## Ti, (10-10) thin film, about 13 Å thick, with niobium in place of the outermost titanium
DFT-PBE results
vacuum work function: 4.04 eV

## InGaO3 [R-3], (0001) surface, 4.8 Å film
SevenNet-l3i5 (machine-learned potential) results
surface energy per unit area: 1.10 J/m²

## TaSnSe4 (tantalum tin selenide) [P-3m1], Zr_Ta, 1 of 4 replaced
PET-OMAD-S (machine-learned potential) results
remark: doubtful: it includes the strain energy of another functional's geometry
substitutional energy: -1.86 eV

## Ga-Al compound GaAl5 [C2/m], (100) surface plane, 6.0 Å thick film
DFT-PBE results
remark: doubtful: it includes the strain energy of another functional's geometry
surface energy per unit area: 0.93 J/m²

## berlinite AlPO4 [P3121]
MACE-MPA-0 (machine-learned potential) results
volume per atom: 14.0 Å3/atom
measured: volume = 12.89 Å³/atom (diffraction)

## 1T-RhTe2 [P-3m1], Br_Te, 1 of 18 replaced
PET-MAD-S 1.6 (machine-learned potential) results
remark: doubtful: it includes the strain energy of another functional's geometry
substitutional energy: -0.33 eV

## PtAuGe8 (platinum gold germanide) [C222]
DFT-PBE results
remark: doubtful
near-Fermi-level density of states (DOS, window half-width ≈ 0.4 eV): 0.353 states/eV per atom

## GeSiN2O [P1], Al substituting for Ge, 1 in 7
DFT (r2SCAN) results
lattice parameter a: 2.986 Å
b-axis lattice constant: 4.814 Å
c-axis length: 5.337 Å
⟨dNN⟩ (dopant site, 4-fold coordination): 1.809 Å
ΔV_atom/V_atom: 1.897 %

## GeSi3(100) [Pmn21], 7.8 Å thick hydrogen-passivated film
DFT-PBE results
electron affinity: 3.48 eV

## α-ZnCl2(110), 10.3 Å thick film
AM05 results
electron affinity: 3.75 eV

## Ga2TeSe [P63mc], ultrathin sheet, 3-layer
PET-MAD-S 1.6+D3(BJ) (machine-learned potential) results
cleavage energy Ecl: 0.30 J/m²

## rock-salt RbBr(001), 10.2 Å thick film
DFT (LDA) results
electron affinity: 1.21 eV

## SnSi3C2Ge2(11-20) [P3m1], 9.1 Å thick film
DFT-PBE results
valence band maximum below the vacuum level: 4.41 eV

## WMoS2Se2 [P-6m2], neutral W_Se, 24-atom supercell, referenced to the pure elements
rev-vdW-DF2 results
defect formation enthalpy ΔHf: 5.68 eV

## C15 Laves phase BaPd2 [Fd-3m], neutral N_i, 24-atom supercell
revTPSS results
remark: doubtful
near-Fermi-level density of states (DOS, window half-width ≈ 0.4 eV): 0.315 states/eV per atom

## α-NiS(11-20), 3.4 Å thick film
DFT-PBEsol results
mean NN distance: 2.202 Å
slab thickness between the outermost nuclei: 2.062 Å
shortest interatomic distance: 2.202 Å